LaAgRuO<sub>4</sub> in Pmc2<sub>1</sub>, non-spin-polarized by DFT-r2SCAN => volume 14 Å³/atom
Cs4SiTe4 in P-43n, (100) surface by DFT-r2SCAN => surface energy 0.2 J/m2
La2Fe2GaGe2Si in P1 by DFT-r2SCAN => volume 20 Å³/atom
Ba<sub>3</sub>Re<sub>2</sub>O<sub>9</sub> in R-3m by DFT-HSE06 => computed band gap 1.0 eV
SrV<sub>4</sub>N<sub>4</sub> in I4/m, (110)-oriented surface by DFT-r2SCAN => work function 1.7 eV
MnFe<sub>2</sub>N<sub>3</sub> in Imm2 by DFT-r2SCAN => formation energy -0.2 eV/atom
CrHfO<sub>5</sub> in I2<sub>1</sub>2<sub>1</sub>2<sub>1</sub> by r2SCAN+rVV10 => density 4.91 g/cm³, cohesive energy 6.00 eV/atom
B<sub>4</sub>CN<sub>4</sub> in Cm by r2SCAN+rVV10 => magnetic moment 0.0 μB/atom
V<sub>2</sub>CoH<sub>6</sub> in Immm by DFT-r2SCAN => volume 6 Å³/atom
Ti<sub>7</sub>Ge in Fm-3m by DFT-r2SCAN => density 5.10 g/cm³, energy above competing phases 123 meV/atom, cohesive energy 4.71 eV/atom, states at Fermi level 1.39 per eV per atom
TiCo<sub>5</sub>Bi in P-3 by DFT-r2SCAN (remark: the magnetic order is undecided) => magnetic moment 1.1 μB/atom
Ag3ScGeO5 in R-3m by DFT-r2SCAN => volume 13 Å³/atom
Ni<sub>2</sub>Cu<sub>3</sub> in R-3m by DFT-r2SCAN => density 9.27 g/cm³, energy above competing phases 25 meV/atom, cohesive energy 4.17 eV/atom, states at Fermi level 0.85 per eV per atom
Zr<sub>3</sub>N<sub>2</sub> in R-3c by DFT-r2SCAN => density 6.93 g/cm³, energy above competing phases 31 meV/atom, cohesive energy 6.91 eV/atom, states at Fermi level 0.38 per eV per atom
ZnAl<sub>2</sub>TaS<sub>6</sub> in Imma by r2SCAN+rVV10 => magnetic moment 0.0 μB/atom
YNiHfN<sub>3</sub> in Fddd by DFT-r2SCAN => magnetic moment 0.0 μB/atom
Sn<sub>3</sub>Se<sub>5</sub> in C2/m by r2SCAN+rVV10 => volume 27 Å³/atom
W5Mo in Cmmm by DFT-r2SCAN => formation energy 0.0 eV/atom
ZnAl<sub>2</sub>S<sub>4</sub> in P1 by DFT-r2SCAN => volume 24 Å³/atom [lab value: ZnAl2S4 (Fd-3m): volume 17.88 Å³/atom (diffraction)]
TiNb<sub>2</sub>O<sub>4</sub> in P1 by r2SCAN+U => largest atomic moment 1.12 μB, magnetisation 0.00 T
LiMgSc<sub>5</sub>V<sub>2</sub>N<sub>8</sub> in P2/m by DFT-r2SCAN => volume 10 Å³/atom
HfNb<sub>2</sub>O<sub>7</sub> in Ima2 by r2SCAN+rVV10 => volume 12 Å³/atom
Rh<sub>2</sub>Si<sub>3</sub>Bi in P2<sub>1</sub>/m by DFT-r2SCAN => formation energy -0.5 eV/atom
CuO in P6<sub>2</sub>22 by r2SCAN+U => computed band gap 1.1 eV
Ba<sub>4</sub>Be<sub>4</sub>Si<sub>19</sub> in R3c by DFT-r2SCAN => bulk modulus 74 GPa
TiNb<sub>3</sub>B<sub>8</sub> in P6/mmm by DFT-r2SCAN => bulk modulus 289 GPa
Mn<sub>2</sub>VS<sub>3</sub> in P-6m2 by r2SCAN+rVV10 => formation energy -1.1 eV/atom
LaCoO<sub>3</sub> in C2/c by r2SCAN+U => density 6.88 g/cm³ [lab value: LaCoO3 (R-3c): density 7280 kg/m³, or 7.28 g/cm³ (298 K, from lattice constants)]
La<sub>2</sub>Co<sub>2</sub>S<sub>5</sub> in P-4m2 by r2SCAN+rVV10 => magnetic moment 0.0 μB/atom
Ca<sub>2</sub>TiSe<sub>4</sub> in C2/m by DFT-r2SCAN => volume 26 Å³/atom
Y<sub>3</sub>SiH<sub>4</sub> in P4/mmm, (101)-oriented surface by DFT-r2SCAN => surface energy 1.0 J/m2
Ge<sub>5</sub>Se<sub>4</sub>S in Cm by r2SCAN+rVV10 => volume 23 Å³/atom